Rb3AsS4 in I-43m; r2SCAN+D3(BJ)-ATM; average electron effective mass: 0.84 mₑ
IrPtNi2Al4 in I4mm, no. 107, +3% strain along [110], no Poisson relaxation; r2SCAN; mean nearest-neighbour distance: 2.556 Å; shortest bond length from Ir to its first coordination sphere: 2.554 Å; longest Ir bond length in the first coordination shell: 3.166 Å
Co5Pd2 in C2/m, no. 12; PBEsol; near-Fermi-level density of states (DOS, window half-width ≈ 0.2 eV): 0.965 states/eV per atom; spin polarization near EF: -73.03 %; largest atomic spin magnetic moment: 1.800 Bohr magnetons
Cr7Te8 in C2/m, no. 12; PBEsol; near-Fermi-level density of states (DOS, window half-width ≈ 0.4 eV): 0.608 states/eV per atom; spin polarization near EF: 32.38 %; largest atomic spin magnetic moment: 3.284 Bohr magnetons
PbCdTeSe in P4/mmm, no. 123; PET-OMat-S (machine-learned potential); wavenumber of the lowest-lying optical phonon at the Brillouin zone centre (negative if imaginary): -73.30 1/cm
Ni2AuIn4 in R-3m, no. 166; r2SCAN; compression modulus: 92 GPa
C9H9ClO3 in P21, no. 4, at p = 0.5 GPa; r2SCAN; hole effective mass mh* harmonically averaged over directions: 2.421 mₑ
Co5Si in Cmmm, no. 65, spin polarization neglected; r2SCAN; near-Fermi-level density of states (DOS, window half-width ≈ 0.4 eV): 1.447 states/eV per atom
Nb3As2 in P4/m; LDA; near-Fermi-level density of states (DOS, window half-width ≈ 0.4 eV): 0.595 states/eV per atom
HfTi3CN2 in P1, -0.8% uniaxial strain along [100]; r2SCAN+rVV10; near-Fermi-level density of states (DOS, window half-width ≈ 0.4 eV): 0.332 states/eV per atom
P2O5 in C2/c, no. 15; MACE-MPA-0 (machine-learned potential) (remark: doubtful: it relaxed to a cell whose proportions differ from the given one's by over 8%); ΔEf: -1.96 eV per atom [experiment: P4O10 (hexagonal, R3c): formation enthalpy -2984 kJ/mol (298 K)]
Ta3NbSn2Se12 in P1, no. 1; MACE-MPA-0 (machine-learned potential) (remark: doubtful: it relaxed to a cell whose proportions differ from the given one's by over 8%; without LO-TO splitting); highest Γ-point phonon frequency: 242 1/cm
Li2MoF6 in P312, no. 149, biaxially strained by -0.5% in the (0001) plane; PET-OMat-S (machine-learned potential); mean atomic volume: 11.8 Å3/atom [experiment: unstrained Li2MoF6 (P42/mnm): volume 11.21 Å³/atom (diffraction)]
MnAgGa2Te4 in I-42m, no. 121; PBEsol; ΔEf: -0.11 eV per atom
ScAg3As2O8 in C2/m, no. 12; v2-sregTM; average electron effective mass: 0.37 mₑ
MnFe2B4 in Immm, no. 71; r2SCAN+rVV10 (remark: doubtful); mean atomic volume: 7.8 Å3/atom
La2Pd4GeSb3 in P-4m2; SevenNet-0 (machine-learned potential) (remark: without LO-TO splitting); highest Γ-point phonon frequency: 189 1/cm
NbCo3Si2 in P4/mmm, no. 123, at the lattice parameters of NbCo3Al2; TM; net magnetic moment μ: 0.21 μB/atom
Zr2PdSi2 in Immm, no. 71, at p = 4.5 GPa; v2-sregTM; near-Fermi-level density of states (DOS, window half-width ≈ 0.2 eV): 0.598 states/eV per atom
HfNb11 in Immm; PBEsol; near-Fermi-level density of states (DOS, window half-width ≈ 0.4 eV): 1.401 states/eV per atom
Ca3Sc4O9 in R3; r2SCAN; average electron effective mass: 2.19 mₑ
PbGeSi in P-3m1, +2.4% biaxial strain in the (0001) plane; PET-MAD-S 1.6 (machine-learned potential); ΔE vs. the undeformed cell: 9.137 meV atom⁻¹; mean in-plane stress (negative in compression): 2.248 GPa
UCo3 in R-3m, no. 166, biaxially strained by +3% in the (0001) plane; r2SCAN; mean atomic volume: 13.3 Å3/atom
Co2BiSbO6 in R-3, no. 148, spin polarization neglected; r2SCAN; mean atomic volume: 13.3 Å3/atom